Ca2YTh3Sb6 (C2/c, No. 15) was studied in r2SCAN, where its modulus of rigidity equals 35 GPa and its Young modulus equals 88 GPa.

LiCa2ICl4 (P-1, No. 2) was studied in r2SCAN, where its modulus of rigidity equals 6 GPa and its Young modulus equals 16 GPa.

Within r2SCAN, Sr7ZnMn16F48 (P31m) (remark: the magnetic order is undecided) is found to have a net magnetization of 0.6 Bohr magnetons per atom.

Ag2HgSnSe3S (Cm, No. 8) was studied in G₀W₀@r²SCAN (with r²SCAN's spin-orbit coupling added), where its theoretical G0W0+SOC direct band gap equals 0.36 eV and its theoretical difference between the direct and fundamental band gaps (G0W0+SOC) equals 0.02 eV.

Within r²SCAN+rVV10, the (11-1) surface of SrYGaGeO6 (Pc) is found to have an E_surf of 1.6 J/m2.

Within r2SCAN, the (100) surface of TiRu4Al5 (Cmmm) is found to have an E_surf of 1.4 J/m2.

Within r2SCAN, the (001) surface of LaFeOsSi2 (I-4m2) is found to have a vacuum work function of 2.4 eV.

Within HSE06, NaBaSb (P-62m, No. 189) is found to have a theoretical band gap Eg of 1.4 eV.

Within r²SCAN+U+rVV10, cuprite (Cu2O) is found to have a theoretical minimum direct band gap of 0.97 eV. In experiments on it, the band gap is 2.2 eV (direct).

The (101) surface of NdP2 (P21/c) was studied in r2SCAN (remark: 4f levels left out), where its IP equals 4.3 eV.

RbNaCaLu4O8 (Cmc2_1, No. 36) was studied in HSE06, where its theoretical minimum direct band gap equals 4.68 eV.

Ca2Pd9Hg (P4/mmm, No. 123) was studied in r2SCAN, where its volume equals 17 A^3/atom.

Within r2SCAN, CrMnB8 (P2/m, No. 10) is found to have a volume of 7 A^3/atom.

Within r²SCAN+U, NiTe2O5 (Pbcn, No. 60) is found to have a crystal density of 5.68 g cm⁻³ and an energy above the convex hull of competing phases of 24 meV/atom. In experiments on NiTe2O5 (Pnma), the density is 5.71 g/cm³ (single crystal).

Within r2SCAN, LaNi2Ru3 (P6/mmm) is found to have an rms Fermi velocity of 3.70 10⁵ m/s, an ωp,a of 5.21 eV, a plasma frequency along the b axis of 5.21 eV and a plasma frequency along the c axis of 4.19 eV.

Pb2Bi2Cu2O4TeSe (P4/nmm) was studied in HSE06, where its theoretical minimum direct band gap equals 0.88 eV.

NiPd5Pt2 (P4/mmm) was studied in r2SCAN, where its crystal density equals 14.00 g cm⁻³, its energy above the convex hull of competing phases equals 0 meV/atom, its E_coh equals 4.62 eV per atom and its N(EF) equals 1.03 per eV per atom.

Within r2SCAN, LiSrCaMg2ScN4 (P2_1/m, No. 11) is found to have a net magnetization of 0.0 Bohr magnetons per atom.

Within r2SCAN, Ni3Al9O16 (P1, No. 1) is found to have an E_form of -2.8 eV per atom.

Within r2SCAN, Cu3Mg2In3Si4S16 (P-4, No. 81) is found to have a volume of 22 A^3/atom.

Within derived from a search for surface states (r²SCAN+rVV10), MgZn2BeTe4 (I-4) is found to have a surface band gap as a percentage of the bulk gap at the semi-local level of 98 %.

Within r2SCAN, the (100) surface of CdZn3(NH2)2F6 (Pmn21) is found to have an IP of 6.5 eV.

Within r²SCAN+DMFT at 600 K, paramagnetic, 3R-NbS2 (R3m, No. 160) (double counting: following, kelvin: 600) is found to have a gap in the paramagnetic DMFT spectral function of 0.0 eV, a mass renormalisation factor within DMFT of 1.18 and a maximum single-axis long-lived local moment of the paramagnetic phase from DMFT of 0.25 μB. As measured, NbS2 (P63/mmc) has a band gap of 0 eV (a metal, no gap).

HfTa2Bi (P4/nmm, No. 129) was studied in r²SCAN+rVV10, where its bulk elastic modulus equals 79 GPa.